DFT results

Formula	Space group	Case	Functional	Remark	Result	measured
monoclinic CaC2-III	-	-	the RPA on the rivals' mixture (on r²SCAN's orbitals)	-	energy above the mixture of competing phases (RPA) -31 meV per atom	-
ordered In0.25Al0.75N	No. 8	(31-3) facet	r2SCAN	-	E_surf 2.0 J/m²	-
HgZnSn2P4	No. 82	-	DD-r²SCANH with spin-orbit coupling	-	calculated energy gap 1.0 eV	-
Tl5Te3	No. 140	(103) facet	r²SCAN+rVV10	-	E_surf 0.4 J/m²	-
VTc2Ga	No. 225	(210) facet	r²SCAN+rVV10	-	E_surf 2.9 J/m²	-
Na2Tb3Mg2B4	No. 164	-	r²SCAN+rVV10	4f moments left out	net magnetic moment μ 0.0 μ_B/atom	-
Ta4Ga2C	No. 55	-	r2SCAN	-	elastic shear modulus 119 GPa; E 299 GPa	-
AgRhTe4	Cmcm	(001) surface, slab: large	RPBE	-	E_ads of OH (RPBE) 0.76 eV; E_ads of OOH (RPBE) 4.04 eV; ΔE_OH* − ΔE_OOH* calculated with RPBE -3.29 eV	-
Sr12Be17O29	No. 216	-	r2SCAN	-	E_form -3.0 eV atom⁻¹	-
orthorhombic LaGaO3	-	-	r2SCAN	-	calculated energy gap 4.4 eV	band gap 4.4 eV
Cs2NaBiO3	No. 198	-	HSE06	-	net magnetic moment μ 0.0 μ_B/atom	-
FeAsO3	No. 12	-	r²SCANh	-	net magnetic moment μ 0.0 μ_B/atom	-
Y5Ni2Sn	I4/mcm	-	r2SCAN	-	density 5.73 g/cm3; energy relative to competing phases 34 meV per atom; cohesion energy 4.60 eV atom⁻¹; density of states at the Fermi level 0.91 per eV per atom	-
PrNi4B	P6/mmm	-	r2SCAN	-	bulk elastic modulus 161 GPa	-
rock-salt HfO	-	(111) facet	r2SCAN	-	E_surf 0.0 J/m²	-
Pt2PdSi	No. 63	-	r2SCAN	-	E_form -0.6 eV atom⁻¹	-
Mg3HfBe2B26	No. 2	-	r2SCAN	-	calculated energy gap 0.8 eV	-
Mg4RuRh6P6	Im-3m	(111) surface	RPBE	-	DFT-RPBE adsorption energy E_ads of O 0.15 eV; E_ads of CO (RPBE) -1.36 eV; RPBE-calculated ΔE_ads(O) − ΔE_ads(CO) 1.51 eV	-
NaCa2YO4	I41/amd	-	r2SCAN	-	net magnetic moment μ 0.0 μ_B/atom	-
CuHgTeBr	No. 51	-	HSE06+D3	-	volume 27 Å³/atom	-
Na3Pt5	P4/mmm	-	r2SCAN	-	E_form -0.1 eV atom⁻¹	-
NaGaGeO4	No. 82	H interstitial	derived from HSE06, and from the study of a defect (r²SCAN, against HSE06's band edges, with one trapped carrier's self-interaction removed), and from the study of a defect (r²SCAN, against HSE06's band edges)	-	H⁺ formation energy at the hydrogen donor level 1.68 eV	-
GaTh2Hf3N3	No. 63	-	r2SCAN	-	elastic shear modulus 92 GPa; E 232 GPa	-
Sr2Ca3Si2N6	No. 15	(111) facet	r2SCAN	-	E_surf 1.2 J/m²	-